K2SBr3Cl3 (Fmm2) by SevenNet-0 (machine-learned potential) (remark: doubtful: it relaxed to a cell whose proportions differ from the given one's by over 8%) -> formation energy per atom -1.00 eV atom⁻¹
Ru6HfGe4 (P-6m2) by GGA-PBEsol -> formation energy per atom -0.24 eV atom⁻¹
Sb2STe2 (Cm) by rev-vdW-DF2 -> formation energy per atom -0.15 eV atom⁻¹
C2P2Te3 (Pnma) by r2SCAN+rVV10 -> formation energy per atom 0.89 eV atom⁻¹
BaCoO2H (P4/mmm) by GGA-PBEsol -> formation energy per atom -1.43 eV atom⁻¹
Hf3CrN4 (R-3m) by SevenNet-l3i5 (machine-learned potential) -> formation energy per atom -1.39 eV atom⁻¹
MgSb2 (Cmce) by GGA-PBEsol -> formation energy per atom -0.13 eV atom⁻¹
Mg6Te5Se (C2/m) by GGA-PBEsol -> formation energy per atom -0.89 eV atom⁻¹
Pt3NiTe8 (R-3m) by LDA (remark: doubtful: it includes the strain energy of another functional's geometry) -> formation energy per atom -0.18 eV atom⁻¹
Hf2Zr2S7Se (P3m1) by MACE-MPA-0+D3(BJ) (machine-learned potential) -> formation energy per atom -1.63 eV atom⁻¹
Pd4S (P-421c) by GGA-PBEsol -> formation energy per atom -0.24 eV atom⁻¹; vs experiment: formation enthalpy -68 kJ/mol (298 K, thermochemical tables)
In2Sn7 (P-31m) by r²SCAN -> formation energy per atom 0.18 eV atom⁻¹
LaAuCuGa2 (P4/nmm) by SevenNet-l3i5 (machine-learned potential) -> formation energy per atom -0.59 eV atom⁻¹
Co2RuPd (P21/m) by PET-OMat-S (machine-learned potential) -> formation energy per atom 0.16 eV atom⁻¹
ReTe2 (Pa-3) by LDA (remark: doubtful: it includes the strain energy of another functional's geometry) -> formation energy per atom 0.20 eV atom⁻¹
La2Pt (Pnma) by PET-OMat-S (machine-learned potential) -> formation energy per atom -0.82 eV atom⁻¹